[PBE0@PBE] GeTe, nanosheet: calculated bandgap = 1.87 eV
[PBE+D3(BJ)] NbMoS4 in Cm, no. 8: mean layer spacing = 5.836 Å
[DFT-HSE06] rock salt CsF in Fm-3m, no. 225, (110) surface plane, film thickness 4.3 Å: electron affinity χ = 0.86 eV
[DFT-PBEsol] AlIn3N4 in P-43m, no. 215, germanium incorporated on the aluminum sublattice, 1/4 substitution (remark: doubtful): substitutional energy = 2.34 eV
[PBE+D3(BJ)] Sb4Se3Te3 in Cm, no. 8, nanosheet, thickness of 3 layers (remark: doubtful): electron affinity χ = 4.35 eV
[PET-OMat-S (machine-learned potential)] NiAuSn8 in C222: average volume per atom = 25.0 Å³ per atom
[LDA (VWN)] LiPdGa2 in Fm-3m, no. 225, gold incorporated on the palladium sublattice, 1/8 substitution (remark: doubtful: the k-mesh, or the interpolation on it, may be too coarse): DOS within ~0.4 eV of EF = 0.243 states/eV per atom
[DFT-PBE] BaCdSbF in P4/nmm, no. 129, (100) surface plane, film thickness 4.6 Å: average distance from each atom to its closest neighbor = 2.695 Å, film thickness measured between the outermost atomic centers = 3.389 Å
[PET-OMat-S (machine-learned potential)] Ag2CuSn in Pmn21, no. 31: lowest zone-centre optic mode frequency (negative when imaginary) = 54.17 cm^-1
[DFT-r2SCAN] SiGeO4 in P-421m, no. 113, (100) surface plane, film thickness 8.7 Å: calculated bandgap = 3.41 eV
[HSEsol] NiPS3 in C2/m, no. 12, neutral missing sulfur atom (site 2 of 2), supercell size: 30 atoms (remark: doubtful): calculated width of the largest electronic gap close to EF = 1.932 eV [measured: undoped NiPS3 (C2/m): band gap = 1.6 eV]
[DFT-PBEsol] Ba2CuO3, (001) slab, ~13 Å thick, indexed on the ordered crystal's axes, outermost Ba replaced by Pb (remark: doubtful): DOS within ~0.2 eV of EF = 0.106 states/eV per atom
[DFT-PBEsol] SrIrP in P213, no. 198, neutral missing iridium atom, 24-atom supercell, elemental reference states: formation enthalpy = 1.78 eV
[DFT-PBEsol] Ti2CrN3 in Immm, (001) surface, 8.8 Å film: workfunction = 3.40 eV
[DFT-PBE] Hf3ZrO8 in I-42m, no. 121, neutral interstitial lithium, supercell size: 24 atoms: total magnetization of the cell = 1 μB
[MACE-MPA-0 (machine-learned potential)] columbite TiO2, (100) surface plane, film thickness 11.3 Å: surface formation energy = 1.01 J/m^2 [measured: TiO2 (rutile, P42/mnm): mean surface energy = 2.2 J/m² (anhydrous surface)]
[DFT-PBEsol] WMoO6 in P21, no. 4: lattice parameter a = 3.889 Å, b-axis lattice constant = 7.524 Å, unit-cell edge length c = 7.638 Å, D_calc = 5.584 g/cm3, average distance from each atom to its closest neighbor = 1.786 Å, lattice parameter β (conventional cell) = 90.05 deg
[DFT-PBE] SiSn in F-43m: average volume per atom = 27.9 Å³ per atom
[revTPSS] zinc-blende GaAs in F-43m, (110) surface, 4.0 Å film: electron affinity χ = 3.63 eV [measured: electron affinity = 4.07 eV (single crystal, (110) face, photoelectric threshold minus gap)]
[HSE06@PBE] Ge3Si3N8 in P-6, no. 174, neutral nitrogen-on-germanium antisite defect, supercell size: 28 atoms: calculated width of the largest electronic gap close to EF = 1.476 eV, calculated highest occupied to lowest unoccupied eigenvalue gap = 1.476 eV, total magnetization of the cell = 1 μB, maximum spin magnetic moment on a single atom = 0.211 μB
[DFT-r2SCAN] W2Ag in Fmmm, no. 69: DOS within ~0.2 eV of EF = 0.657 states/eV per atom, mean Fermi velocity ⟨vF⟩ = 5.355 10⁵ m/s
[PET-OMAD-S (machine-learned potential)] Ge3C in P3m1, no. 156, neutral missing germanium atom (site 4 of 6), 32-atom supercell, Ge-rich conditions: formation enthalpy = 0.08 eV
[DFT-PBE] Li2GaAlO4 in C2/m, no. 12: static k value = 15.3
[DFT-PBEsol] 15R-ZnS, (11-20) surface plane, film thickness 7.6 Å: ionization energy = 6.15 eV [measured: ZnS (phase not stated): ionisation energy = 7.6 eV]
[DFT-r2SCAN] NbVC in P3m1, no. 156, (11-20) surface plane, film thickness 7.5 Å: calculated bandgap = 0.00 eV
[MACE-MPA-0 (machine-learned potential)] In4Sn3Pb in I-42m, no. 121: ΔHf = 0.06 eV/atom
[PET-OMAD-S (machine-learned potential)] LuScPt2Bi2 in R3m, no. 160: GH = 45.22 GPa, polycrystalline Young's modulus (Hill) = 117.8 GPa, C11 = 161.4 GPa, C12 = 69.45 GPa, C13 = 67.67 GPa, C33 = 163.7 GPa
[MS2] Cs4Ba3Na5 in Amm2 (remark: doubtful: it includes the strain energy of another functional's geometry): ΔE_mix vs. P63/mmc CsBa2 and P63/mmc CsNa2 = 36.40 meV per atom
[PBE+D3(BJ)] Ag: DOS within ~0.4 eV of EF = 0.279 states/eV per atom
[PET-MAD-S 1.6 (machine-learned potential)] Mg in Im-3m, no. 229: average volume per atom = 22.5 Å³ per atom [measured: Mg (P63/mmc): volume = 23.79 Å³/atom (diffraction)]
[DFT-PBEsol] InGaSbAs in P3m1, no. 156: DOS within ~0.2 eV of EF = 0.107 states/eV per atom
[DFT-PBEsol] YCuCoP2 in I-4m2, no. 119, (100) surface plane, film thickness 7.7 Å (remark: doubtful: it includes the strain energy of another functional's geometry): surface formation energy = 1.65 J/m^2